Calculations on CGeSi14 (P-42m) with DFT (PBE) yield a density of 2.600 g/cm^3, an average nearest-neighbor distance of 2.239 Å, a length of lattice vector a of 5.350 Å, a unit cell dimension c of 10.66 Å and a mean C-site bond distance (CN = 4) of 2.008 Å.
Calculations on RhRu5 (Pmm2) (+1.5% [100] uniaxial strain) with DFT (PBEsol) yield a density of states within about 0.4 eV of the Fermi energy of 0.923 states/eV per atom.
With DFT (PBE), we obtain for chalcopyrite-type LiPN2 (-1.5% biaxial (001) strain at constant perpendicular cell length) an average nearest-neighbor distance of 1.750 Å, a distance from phosphorus to the closest atom in its first coordination shell of 1.646 Å and a maximum distance from P to its first-shell neighbors of 1.646 Å.
Calculations on Be2MgN2 (P-3m1) with DFT (LDA) yield an electron band mass of 0.59 m_e.
Calculations on O2-lithium cobaltate (-0.75% (0001) biaxial strain) with DFT (PBEsol) yield a length of lattice vector a of 2.780 Å, a unit cell dimension c of 9.419 Å, a density of 5.154 g/cm^3, an average nearest-neighbor distance of 1.937 Å, a distance from cobalt to the closest atom in its first coordination shell of 1.901 Å and a maximum distance from Co to its first-shell neighbors of 1.902 Å. In experiments on unstrained LiCoO2 (O2, P63mc), a = 2.806, c = 9.52 Å. In experiments on unstrained LiCoO2 (R-3m), the density is 5.03 g/cm³.
Calculations on 3R-silver chromite with SevenNet-l3i5 (machine-learned potential) yield a volume per atom of 12.7 A^3/atom. In experiments on it, the volume is 11.90 Å³/atom (diffraction).
Calculations on Ta2O5 (tantalum(V) oxide) (Pmm2) (+3% biaxial (100) strain at constant perpendicular cell length) with DFT (PBE) (remark: doubtful) yield a hole effective mass mh* harmonically averaged over directions of 2.035 m_e.
With GFN1-xTB (tight binding), we obtain for inverse spinel magnesium gallate (Imma) a bulk modulus of 120 GPa. In experiments on MgGa2O4 (spinel, Fd-3m), the bulk modulus is 192 GPa (single crystal, 298 K, calculated from measured stiffnesses).
Calculations on nickel aluminum oxide spinel with rigid-ion Morse (force field) yield a bulk modulus of 223 GPa.
With DFT (r2SCAN), we obtain for NaHSO4 (P21/c) (remark: doubtful) a hole effective mass mh* harmonically averaged over directions of 8.283 m_e.
Calculations on La2FeMnO6 (Fm-3m) with AM05 yield a magnetic moment of 0.57 μ_B/atom.
With DFT (PBE), we obtain for RuZrSrBaO6 (Pmmm) (remark: doubtful) a density of states within about 0.2 eV of the Fermi energy of 0.232 states/eV per atom, a DOS spin polarization near EF of -71.42 % and a largest single-site spin moment (m_max) of 1.079 μ_B.
With DFT (PBE), we obtain for Co11Tm3B4 (P6/mmm) a length of lattice vector a of 4.988 Å and a unit cell dimension c of 9.723 Å. In experiments on it, a = 5.004 Å (Ce3Co11B4 type, 298 K).
Calculations on Ta3Ge2Si4 (Fmm2) (lattice fixed to that of W3Ge2Si4) with DFT (r2SCAN) yield a density of states within about 0.2 eV of the Fermi energy of 0.245 states/eV per atom.
Calculations on Sn3Al2Mn2Sc4 (Ibam) with DFT (PBE) yield a calculated lowest unoccupied minus highest occupied band energy on the Brillouin-zone sampling grid (can exceed the band gap, 0 if smaller than 0.1 eV) of 0.00 eV.
Calculations on Pb2Ca (P63/mmc) (-3% biaxial (0001) strain at constant perpendicular cell length) with PET-OMat-S (machine-learned potential) yield a strain energy of 19.54 meV/atom and a mean in-plane stress σ∥ (positive = tensile) of -3.358 GPa.